Calculated properties

| Compound | Space group | System | Functional | Remark | Result | measured |
|---|---|---|---|---|---|---|
| Li4ZnF6 | C2 | compare: mixture | DFT-PBEsol | - | electronic band gap from the PBE functional revised for solids (PBEsol) 5.95 eV | - |
| CsVI3 | P63/mmc | - | r²SCAN+U | - | net magnetization 0.00 μ_B/atom | - |
| Rb2SnBi2 | Ibam | - | DFT-PBE | - | formation energy -0.29 eV atom⁻¹ | - |
| Ca2Fe7Ge5 | I4/mmm | - | DFT-PBEsol | - | mean atomic volume 14.6 Å³/atom | - |
| DyB2O4Cl | P-1 | - | r²SCAN+rVV10 | - | modulus of rigidity (G) 42.6 GPa | - |
| HfZrNi | P42/mcm | - | DFT-PBE | - | formation energy -0.34 eV atom⁻¹ | - |
| AlOCl | Pmmn | - | r²SCAN+rVV10 | without LO-TO splitting | highest Γ-point phonon frequency 819 cm^-1 | - |
| Mn2F5 | P-1 | - | DFT-PBE | - | formation energy -2.40 eV atom⁻¹ | - |
| CsCl-type LiAg | Pm-3m | - | DFT-PBE | - | mean atomic volume 16.0 Å³/atom | volume = 15.90 Å³/atom (diffraction) |
| Hf2Ta3C5 | I4/mmm | - | DFT-r2SCAN | - | mean atomic volume 11.6 Å³/atom | - |
| PbTi2O6 | P-31m | - | HSEsol | - | net magnetization 0.00 μ_B/atom | - |
| NaPt3Tl2 | P63/mmc | - | r²SCAN+rVV10 | - | density 13.33 g/cm3; energy above the convex hull of competing phases 62 meV per atom; E_coh per atom 4.22 eV atom⁻¹; DOS at the Fermi level 0.43 per eV per atom | - |